[PET-OMAD-S+D3(BJ) (machine-learned potential)] Cd2Hg2STe3 (Pm), -2.4% biaxial strain in the (100) plane: E(ε) − E(0) = 3.912 meV/atom, average in-plane stress (tensile positive) = -0.860 GPa
[GGA-PBEsol] LuCo3B2 (P6/mmm): mean density of states in a window of roughly ±0.2 eV centred on EF = 0.554 states/eV per atom
[r2SCAN+rVV10] Pd2TeSe (P-6m2): mean density of states in a window of roughly ±0.4 eV centred on EF = 0.728 states/eV per atom
[DFT-LDA] B1 P1 (P-6m2): mean atomic volume = 10 Å^3/atom; vs lab value: B1 P1 (F-43m): volume = 11.77 Å³/atom (diffraction)
[GGA-PBE] Cr3MnGaSn (P4mm): E_f = 0.1 eV per atom
[HSE06@PBE] Bi2 Ge1 Sb2 Te7 (P3m1) (remark: doubtful: the step to a band edge, which was taken from another method's bands, may not hold here): calculated VBM–CBM gap = 0.5 eV
[GGA-PBE] Ge3 N8 Si3 (Cc): E_f = -0.5 eV per atom
[GGA-PBEsol] In2Ga3AlAs6 (P3m1), -0.5% biaxial strain in the (0001) plane (remark: doubtful: the gap is so narrow that the bands may be crossed or inverted): calculated smallest valence-to-conduction band gap at the same k-point = 0.016 eV
[r²SCAN] H1 O2 Sc1 (Cmc21) (remark: doubtful: it includes the strain energy of another functional's geometry): energy difference ΔE with respect to the R-3m phase = -59.36 meV/atom
[GGA-PBE] Hf1 N3 Ti2 (C2/m): mean density of states in a window of roughly ±0.4 eV centred on EF = 0.398 states/eV per atom
[PET-OMat-S (machine-learned potential)] Ge2 Ni1 Pd1 (Pmn21), -1.2% biaxial strain parallel to (001): E(ε) − E(0) = 2.206 meV/atom, average in-plane stress (tensile positive) = -1.946 GPa
[rev-vdW-DF2] TaWSe2Te2 (P-6m2), at 2 GPa: cell parameter a = 3.460 angstrom, length of lattice vector c = 13.08 angstrom, mass density = 9.527 g/cm^3, mean nearest-neighbour (NN) spacing = 2.662 angstrom, shortest bond length from Te to its first coordination sphere = 2.721 angstrom, first-shell Te bond distance (max.) = 2.721 angstrom